Calculations on Ti5MoCu2 (I4/mmm, No. 139) with DFT-r2SCAN yield an average volume per atom of 15.3 Å^3/atom. With HSEsol, we obtain for an atomically thin sheet of ordered CdSe0.75Te0.25 (remark: doubtful) an electron affinity (EA) of 4.63 eV. Calculations on MnGe4S5 (I4) with PBEsol+U+SOC (remark: not the ground state) yield a maximum spin magnetic moment on a single atom of 4.498 Bohr magnetons and a maximum on-site orbital magnetic moment (absolute value) of 0.004 Bohr magnetons. Calculations on Ca2MnZnO2SeS (P3m1) with DFT-HSE06 yield a formation energy from the elements of -2.01 eV atom⁻¹. With optB88-vdW, we obtain for Sr2Mn2CP2 (C2/m) (remark: doubtful: it includes the strain energy of another functional's geometry) a formation energy from the elements of -0.78 eV atom⁻¹. With HLE17, we obtain for Mo2O2ICl7 (P1) (at 0.5 GPa) a conduction-band effective mass of 1.61 m_e. With MACE-MPA-0 (machine-learned potential), we obtain for GaAl4As5 (I-4m2) a Voigt–Reuss–Hill shear modulus of 34.80 GPa, an isotropic Young's modulus in the Voigt–Reuss–Hill (VRH) scheme of 91.28 GPa, a Voigt-Reuss-Hill Poisson ratio ν_VRH of 0.312, an empirical Vickers hardness estimate of 5.254 GPa, a longitudinal sound speed in the polycrystalline material of 5.701 km/s and a speed of sound (shear waves, polycrystal) of 2.983 km/s. Calculations on CoCu3Al2 (P4mm, No. 99) with MACE-MPA-0 (machine-learned potential) yield a Voigt–Reuss–Hill shear modulus of 48.22 GPa, an isotropic Young's modulus in the Voigt–Reuss–Hill (VRH) scheme of 129.6 GPa, a single-crystal elastic constant C11 of 151.7 GPa, a single-crystal elastic constant C12 of 134.6 GPa, a single-crystal elastic constant C13 of 122.9 GPa and a single-crystal elastic constant C33 of 181.9 GPa. With DFT-HSE06, we obtain for Au4SnGeSb2 (Imma) (Imma order with 62% unlike pairs) a calculated band gap of 0.00 eV. With r2SCAN+D3(BJ), we obtain for Ca2SOCl2 (C2, No. 5) (remark: doubtful) a directionally averaged hole effective mass (harmonic mean) of 1.673 m_e. Calculations on CoAgCu2Al6 (P3m1, No. 156) with DFT-PBEsol yield a single-crystal elastic constant C33 of 275.8 GPa, a single-crystal elastic constant C44 of 72.50 GPa, a Voigt-Reuss-Hill Poisson ratio ν_VRH of 0.241, a longitudinal sound speed in the polycrystalline material of 6.572 km/s, a speed of sound (shear waves, polycrystal) of 3.840 km/s and an elastic-constant Debye temperature TD of 516.5 K. With DFT-PBEsol, we obtain for ZrTaFe7 (Cm, No. 8) a calculated band gap of 0.00 eV. With DFT-PBEsol, we obtain for W4Pd5Pt3 (C2, No. 5) a formation energy from the elements of -0.23 eV atom⁻¹. Calculations on TiPtGe (P4/nmm, No. 129) (+2.25% biaxial strain parallel to (001)) with LDA (VWN) yield a density of electronic states g(E) within roughly 0.2 eV on either side of the Fermi level of 0.430 states/eV per atom. With MACE-MPA-0 (machine-learned potential), we obtain for La2Co2O5 (Pbam, No. 55) (remark: doubtful: it relaxed to a cell whose proportions differ from the given one's by over 8%) a wavenumber of the lowest-lying optical phonon at the Brillouin zone centre (negative if imaginary) of 36.77 cm-1. Calculations on CeCu2BiO2Se2 (P4mm, No. 99) with DFT-HSE06 yield a maximum spin magnetic moment on a single atom of 0.916 Bohr magnetons. With DFT (LDA), we obtain for Zr2NiSi3 (Fmmm) a calculated band gap of 0.00 eV. Calculations on ordered Mg0.4Hg0.6Te (I-4m2, No. 119) with DFT-PBEsol yield an average volume per atom of 34.1 Å^3/atom. Calculations on Mo2Re2S3Te5 (P3m1) (at 1 GPa) with rVV10 yield a net spin moment of 0.02 Bohr magnetons per atom. Calculations on Cd2GaBiO6 (R3, No. 146) with MACE-MPA-0 (machine-learned potential) (remark: without LO-TO splitting) yield a top zone-centre optical mode of 577 cm-1. Calculations on SrTaBiO6 (P312, No. 149) with mBJ yield a conduction-band effective mass of 0.77 m_e. With MS1, we obtain for KYHfTiO6 (F-43m, No. 216) (external pressure of 4 GPa) a directionally averaged hole effective mass (harmonic mean) of 1.197 m_e. Calculations on silica (P21/c, No. 14) (-0.75% biaxial strain parallel to (100)) with DFT-r2SCAN yield an average volume per atom of 15.7 Å^3/atom. When unstrained SiO2 (P3121) is measured, the volume is 12.62 Å³/atom (diffraction). With DFT-r2SCAN, we obtain for SrY2S3 (P-3m1, No. 164) (initial space group P-3m1, form 1) an average volume per atom of 22.8 Å^3/atom.